First-principles data

Ir3TeBr7 in R3m by r2SCAN+rVV10 -> mean atomic volume 26 Å³/atom
SrAg5 in P6/mmm by DFT-r2SCAN -> mean atomic volume 22 Å³/atom; vs experiment: volume 21.47 Å³/atom (diffraction)
Hg2P2Se6 in C2/c by r2SCAN+rVV10 -> mean atomic volume 25 Å³/atom; vs experiment: volume 25.06 Å³/atom (diffraction)
PbZr5Te3Se in P3m1 by DFT-r2SCAN -> mean atomic volume 23 Å³/atom
IrSbP in Pc by DFT-r2SCAN -> mean atomic volume 19 Å³/atom
BaLaDyMgSe2S3 in Cmc21 by DFT-PBE -> mean atomic volume 26 Å³/atom
lanthanum titanium oxynitride (LaTiO2N) in Ima2 by DFT-HSE06 -> mean atomic volume 12 Å³/atom
Cs2Li2FeO4 in C2/m by DFT-r2SCAN -> mean atomic volume 16 Å³/atom
BaLaGaO4 in Pnma by HSEsol -> mean atomic volume 15 Å³/atom; vs experiment: BaLaGaO4 (P212121): volume 15.42 Å³/atom (diffraction)
RbAg2FeV2O8 in P-3 by DFT-r2SCAN -> mean atomic volume 14 Å³/atom
BaMnO2 in C2/c by r2SCAN+U -> mean atomic volume 17 Å³/atom
cadmium cyanamide (CdCN2) in R3 by r2SCAN+rVV10 -> mean atomic volume 13 Å³/atom; vs experiment: CdCN2 (R-3m): volume 13.10 Å³/atom (diffraction)